At the DFT (PBEsol) level, SrCuIn2Ge (I4mm) (on the lattice of SrAuIn2Ge) (remark: without LO-TO splitting) shows a top zone-centre optical mode of 188 cm⁻¹.
At the LAK level, Nb₂TaRh (No. 123) shows an electronic DOS in a window of about ±0.2 eV centered on the Fermi energy of 0.903 states/eV per atom and a mean Fermi velocity ⟨v_F⟩ of 3.731 10⁵ m/s.
According to HSE06 hybrid DFT, Rb₆Au₂IBr₃ (No. 5) has a m_e* of 0.70 m0.
According to r2SCAN meta-GGA, MgYScIn (No. 216) has a calculated energy band gap of 0.00 eV.
According to r2SCAN meta-GGA, TaW₂ (No. 65) has a ΔH_f of -0.10 eV atom⁻¹.
At the r2SCAN meta-GGA level, Ba2Bi2O5 (P21/c) shows an ε_∞ (isotropic average) of 4.755 and a zero-frequency electronic refractive index (directional average) of 2.180.
At the r2SCAN meta-GGA level, Al2AsSb (P-4m2) (+2.4% biaxial strain in the (001) plane, other dimensions held) shows a nearest-neighbor distance averaged over all atoms of 2.579 Å, a shortest Sb–X distance (X in the first shell) of 2.675 Å and a largest Sb–ligand distance in the first coordination shell of 2.675 Å.
According to optB86b-vdW, Zr₂VTa (No. 166) (remark: not the ground state) has an electronic DOS in a window of about ±0.4 eV centered on the Fermi energy of 1.628 states/eV per atom and a largest local spin magnetic moment μ_spin of 1.490 μB.
In the lab, IrO2 (P42/mnm) shows a resistivity of 30 μΩ cm (295 K). According to DFT (PBEsol), IrO2 (P42/mnm) has an electron-phonon resistivity at 300 K of 7.9 μΩ cm.
At the HSE12s level, PtPd₂ (No. 164) (+2% biaxial strain in the (0001) plane) shows an electronic DOS in a window of about ±0.2 eV centered on the Fermi energy of 1.142 states/eV per atom, a mean Fermi velocity ⟨v_F⟩ of 4.095 10⁵ m/s, a ΔE vs. the undeformed cell of 8.191 meV atom⁻¹ and a direction-averaged in-plane stress σ_ip (positive for tension) of 4.475 GPa.
At the DFT (PBEsol) level, Cu₂HgSnS₄ (No. 121) shows a ΔH_f of -0.34 eV atom⁻¹.
At the PBEsol on HSE06 bands with spin–orbit coupling level, AuAlS₂ (No. 84) shows a one-third of the trace of the electron mobility tensor at 300 K of 33.83 cm2/V·s, an in-plane (basal) electron mobility at 300 K of 33.52 cm2/V·s, a mobility of electrons parallel to the c axis at T = 300 K of 34.43 cm2/V·s, an isotropically averaged hole mobility (T = 300 K) of 44.95 cm2/V·s, a hole mobility in the ab plane at 300 K of 35.75 cm2/V·s and a mobility of holes in the c direction at 300 K of 63.35 cm2/V·s.
According to HSE06 hybrid DFT, CsKCd2SPo2 (Cm) (+2.4% biaxial strain in the (001) plane) has a calculated energy band gap of 1.65 eV.
At the SG4 level, gamma-titanium aluminide (No. 123) shows a V/N of 15.8 A^3/atom.
According to r2SCAN+D3(BJ)-ATM, La₂Ti₂SiO₉ (No. 12) has a calculated energy band gap of 3.10 eV.
At the r2SCAN meta-GGA level, InB3Sb2As2 (Amm2) (-1.5% biaxial strain in the (001) plane) shows an electronic DOS in a window of about ±0.2 eV centered on the Fermi energy of 0.173 states/eV per atom, a ΔE vs. the undeformed cell of 3.983 meV atom⁻¹ and a direction-averaged in-plane stress σ_ip (positive for tension) of -2.351 GPa.
At the PET-OMAD-S (machine-learned potential) level, Zn3HgSSe2Te (Pmm2) shows a S-wave velocity of the polycrystalline material of 1.942 km/s and a Debye temperature Θ_D from the average sound velocity of 223.5 K.
According to DFT (PBEsol), NaSr₂O₆I (No. 148) has a lowest q = 0 optical phonon frequency ν_opt (minus sign if imaginary) of 39.83 cm⁻¹, an ε_∞ (isotropic average) of 3.446, a zero-frequency electronic refractive index (directional average) of 1.856 and a birefringence (n_e − n_o) of 0.002.
According to HSE06 hybrid DFT, Ca4SeS2Te (Pmmm) (remark: without LO-TO splitting) has a top zone-centre optical mode of 267 cm⁻¹.
At the vdW-DF-cx level, LaGaZn (No. 12) (on the lattice of LaGaAl) shows an electronic DOS in a window of about ±0.2 eV centered on the Fermi energy of 0.700 states/eV per atom.
At the r2SCAN meta-GGA level, Hg₄SSe₂Te (No. 160) shows a lowest q = 0 optical phonon frequency ν_opt (minus sign if imaginary) of 15.49 cm⁻¹.
According to DFT (PBEsol), ScZrCoZn (No. 99) has an electronic DOS in a window of about ±0.4 eV centered on the Fermi energy of 0.812 states/eV per atom and a spin polarisation of the electronic states near the Fermi level of -0.65 %.
According to DFT (PBEsol), HgZn₃Te₄ (No. 38) has a V/N of 29.5 A^3/atom.
At the MACE-MPA-0 (machine-learned potential) level, NaDyS₂ (No. 166) (-1% biaxial strain in the (11-20) plane) shows a lowest q = 0 optical phonon frequency ν_opt (minus sign if imaginary) of 118.1 cm⁻¹.